DFT results

Li6BiSb [P4/mmm] (1:1 superlattice) was studied in MACE-MPA-0 (machine-learned potential), where its bulk modulus equals 30 GPa.
geikielite (MgTiO3) [R-3] was studied in PET-OMAD-S (machine-learned potential), where its bulk modulus equals 168 GPa. Measurements on MgTiO3 (R-3) find a bulk modulus of 161 GPa (single crystal, high-pressure single-crystal X-ray diffraction).
Within EAM (force field), PdAuCu6 [Fm-3m] is found to have a bulk modulus of 113 GPa.
Within GGA-PBEsol, Ta3MoC2 [P3m1] is found to have a bulk modulus of 274 GPa.
BaPbMo2O8 [I-4] was studied in PET-OMAD-S (machine-learned potential), where its bulk modulus equals 65 GPa.
Within GGA-PBEsol, NaInSe2 [C2/m] is found to have a bulk modulus of 42 GPa.
rock-salt LaP [Fm-3m] was studied in GGA-PBEsol, where its bulk modulus equals 78 GPa. When it is measured, the bulk modulus is 67 GPa.
ZrTaCN [P4/mmm] was studied in MACE-MPA-0 (machine-learned potential), where its bulk modulus equals 304 GPa.
Within GGA-PBEsol, dolomite-type MgB2SnO6 is found to have a bulk modulus of 147 GPa.
Within SevenNet-0 (machine-learned potential), HfZrN2 [P4/nmm] is found to have a bulk modulus of 269 GPa.
Within GGA-PBEsol, HgZnSeTe [R3m] is found to have a bulk modulus of 48 GPa.
Within GGA-PBEsol, Ca2AsI [R-3m] is found to have a bulk modulus of 34 GPa.
C15 ScAl2 was studied in PET-OMAD-S (machine-learned potential), where its bulk modulus equals 80 GPa.
Within PET-OMAD-S (machine-learned potential), YAg [R-3m] is found to have a bulk modulus of 68 GPa. Measurements on YAg (Pm-3m) find a bulk modulus of 70.1 GPa (single crystal, from measured single-crystal elastic constants).
YLuCo6B4 [P6/mmm] was studied in GGA-PBEsol, where its bulk modulus equals 230 GPa.
Within PET-OMAD-S (machine-learned potential), Cd3SnS4 [P4/mmm] is found to have a bulk modulus of 72 GPa.